Q: What does PET-MAD-S 1.6 (machine-learned potential) give for CuPbO2 (P4mm, tetragonal) (3 GPa)?
A: The V/N is 14.2 A^3/atom.

Task: estimate the PET-OMat-S (machine-learned potential) result for alpha-Al.
Answer: V/N 16.4 A^3/atom
When it is measured, the volume is 16.41 Å³/atom (diffraction).

Q: What does rSCAN give for Sr3Ti2HfO9 (P4/mmm) (+2.25% biaxial strain in the (001) plane)?
A: The computed direct gap Eg,dir is 2.429 eV.

Task: estimate the HSE06@PBE result for a sheet of CaI2 (fixed PbI2 cell).
Answer: computed bandgap 5.25 eV